Calculated properties

HfAs₂ [Pnma, orthorhombic] by DFT (r2SCAN) → energy of formation -0.84 eV/atom
Na₃TlBr₄ [R3̄m, rhombohedral] by r²SCAN+rVV10 → energy of formation -1.57 eV/atom
Li₃LuBi₂ [I4̄2d, tetragonal] by DFT (r2SCAN) → energy of formation -0.67 eV/atom
Cs₂HfP₂ [Ibam, orthorhombic] by r²SCAN+rVV10 → energy of formation -0.87 eV/atom
MnF₂ [P3̄1m, trigonal] by r²SCANh → energy of formation -3.00 eV/atom; vs measured: MnF2 (P42/mnm): formation enthalpy = -190 kcal/mol (298 K)
RaSiI₆ [C2/c, monoclinic] by r²SCAN+rVV10 → energy of formation -0.86 eV/atom
Tl₃Cu₃Ta₂S₈ [C2, monoclinic] by r²SCAN+rVV10 → energy of formation -0.76 eV/atom
CsAs₂F₇ [C2/m, monoclinic] by DFT (r2SCAN) → energy of formation -2.45 eV/atom
CrMoF6 [P321] by r²SCAN+U → energy of formation -2.87 eV/atom
Np₂Se₅ [P4₂/nmc, tetragonal] by r²SCAN+rVV10 → energy of formation -1.43 eV/atom
EuNi₄B [P6/mmm, hexagonal] by DFT (PBE) → energy of formation -0.34 eV/atom
LuBi(BO₃)₂ [Pmn2₁, orthorhombic] by DFT (r2SCAN) → energy of formation -2.58 eV/atom
Mn₂Co₄GaP [P4/mmm, tetragonal] by DFT (r2SCAN) → energy of formation -0.33 eV/atom
Li₂Co₃SbO₈ [R3̄m, rhombohedral] by r²SCAN+U → energy of formation -1.62 eV/atom
LiGaSnS₄ [I4̄, tetragonal] by HSEsol → energy of formation -0.83 eV/atom
Ba₂ThZrO₆ [Fm3̄m, cubic] by hybrid DFT (HSE06) → energy of formation -3.38 eV/atom
ScI₃ [R3̄, rhombohedral] by r²SCAN+D4 → energy of formation -1.45 eV/atom; vs measured: formation enthalpy = -531.7 kJ/mol, or -1.378 eV/atom (298 K)
Cs₆Ni₂O₇ [C2/m, monoclinic] by DFT (r2SCAN) → energy of formation -1.22 eV/atom
LiPd₂ [Fd3̄m, cubic] by DFT (PBEsol) → energy of formation -0.18 eV/atom
KLiN [I4/mmm, tetragonal], spin polarization neglected by r²SCAN+rVV10 → energy of formation 0.07 eV/atom
Ag₂HgSnS₄ [P4̄2c, tetragonal] by r²SCAN+rVV10 → energy of formation -0.29 eV/atom
ZrTa₂WOs₂ [P4/mmm, tetragonal] by DFT (r2SCAN) → energy of formation -0.41 eV/atom
Mg5Ni3Sb [P1] by DFT (r2SCAN) → energy of formation -0.20 eV/atom
spinel ZnGa₂O₄ [Fd3̄m, cubic] by DFT (r2SCAN) → energy of formation -2.01 eV/atom
Ba₃Y₂UO₉ [P6₃/mmc, hexagonal] by DFT (r2SCAN) → energy of formation -3.42 eV/atom
Cs₄Cr₃Br₂Cl₁₀ [Cm, monoclinic] by DFT (r2SCAN) → energy of formation -1.81 eV/atom
LaSb [P4/mmm, tetragonal] by DFT (PBE) → energy of formation -1.05 eV/atom; vs measured: LaSb (Fm-3m): formation enthalpy = -261.1 kJ/mol, or -1.353 eV/atom (300 K, direct-reaction isoperibol calorimetry)
LuCrSe3 [R3c] by r²SCAN+rVV10 → energy of formation -1.36 eV/atom
In2SnS4 [Fd-3m] by DFT (r2SCAN) → energy of formation -0.58 eV/atom
Rh₃Tl₄In₂ [I4/mcm, tetragonal] by DFT (r2SCAN) → energy of formation -0.15 eV/atom
La2Ag2Zn [P4/mbm] by DFT (r2SCAN) → energy of formation -0.22 eV/atom
KMnCl₃ [Pnma, orthorhombic] by DFT (PBE) → energy of formation -1.49 eV/atom; vs measured: KMnCl3 (phase not stated): formation enthalpy = -223.4 kcal/mol (298 K, solution calorimetry)